We ran r2SCAN+rVV10 on RbBrF2 (C2/m) and found that its volume is 21.4 Å³/atom.

We ran r2SCAN meta-GGA on Sr5Sn3 (I4/mcm) and found that its volume is 38.1 Å³/atom. Measurements on it find a volume of 36.60 Å³/atom (diffraction).

We ran r2SCAN meta-GGA on SrBe2As2 (P-3m1) and found that its volume is 19.1 Å³/atom.

We ran HSE06 hybrid DFT on Ta2O3F4 (P4/m) and found that its volume is 16.7 Å³/atom.

We ran r2SCAN+rVV10 on In2Te3Se2 (C2/m) and found that its volume is 33.0 Å³/atom.

When CdAs2 (Pna2_1) is calculated with r2SCAN+D4, the volume is 27.1 Å³/atom.

When Ta5Se2 (I4/mmm) is calculated with vdW-DF3-opt2, the volume is 18.7 Å³/atom.

We ran r2SCAN+rVV10 on KBi (P4/mmm) and found that its volume is 33.1 Å³/atom.

When SrPtBe2Si (I4mm) is calculated with DFT (PBEsol), the volume is 16.1 Å³/atom.

We ran r2SCAN+rVV10 on WReTe2 (Pm) and found that its volume is 26.9 Å³/atom.

We ran r2SCAN meta-GGA on K2SO4 (Fddd) and found that its volume is 16.8 Å³/atom. In the lab, K2SO4 (Pnma) shows a volume of 15.52 Å³/atom (296 K, diffraction).

When rhombohedral BiI3 (R-3) is calculated with r2SCAN+D4, the volume is 44.2 Å³/atom. Measurements on it find a volume of 42.23 Å³/atom (diffraction).

When Na3TeF (P6_3/mmc) is calculated with r2SCAN meta-GGA, the volume is 20.8 Å³/atom.

We ran r2SCAN meta-GGA on Ca2RuH6 (Fm-3m) and found that its volume is 10.3 Å³/atom.

We ran r2SCAN meta-GGA on Au4Pb (I4/m) and found that its volume is 19.9 Å³/atom.

We ran r2SCAN+D3 on BeCH4Br2 (Ama2) and found that its volume is 15.8 Å³/atom.